Calculated properties

GGA-PBEsol predicts that Li2AlRhO4 [P2/m] has a Debye temperature derived from elastic moduli of 640.5 K.
GGA-PBEsol gives La3SeS2 [P-3m1] a V/N of 25.4 Å³/atom.
r²SCAN predicts that SrCaPt2Mg [Imm2] (constrained to the SrCaPt2Ga lattice) has a lowest q = 0 optical phonon frequency ν_opt (minus sign if imaginary) of 80.06 cm^-1.
MN15-L predicts that AcInS2 [P21/m] has a hole conductivity effective mass (directional harmonic mean) of 0.873 m_0.
GGA-PBEsol predicts that ordered Na1.5Li0.5SrO2 [Cm] (ε_biax = +1% in the (100) plane) has an E(ε) − E(0) of 1.144 meV atom⁻¹ and a mean in-plane stress (negative in compression) of 1.250 GPa.
HSE predicts that Y3GeSe2 [C2/m] has a V/N of 24.4 Å³/atom.
DFT-LDA gives ordered Rb0.75K0.25H [Cmmm] a bulk modulus B0 of 19 GPa.
HSE06+D3(BJ) gives HfSn2S6 [P-31m] a formation enthalpy of -0.98 eV atom⁻¹.
DFT-LDA gives Sc4SnO8 [C2/m] (remark: doubtful: it includes the strain energy of another functional's geometry) a formation enthalpy of -3.32 eV atom⁻¹.
GGA-PBEsol predicts that beta-TiCu3 (-3% axial strain in the [010] direction) has a lowest q = 0 optical phonon frequency ν_opt (minus sign if imaginary) of 112.8 cm^-1.
r²SCAN gives Bi2Ti4O11 [C2/m] a lowest q = 0 optical phonon frequency ν_opt (minus sign if imaginary) of -50.91 cm^-1.
MS2 gives ScTe (scandium monotelluride) [P63/mmc] (external pressure of 1.5 GPa) a V/N of 24.5 Å³/atom. In experiments on ScTe (P63/mmc) at ambient pressure, the volume is 24.71 Å³/atom (293 K, diffraction).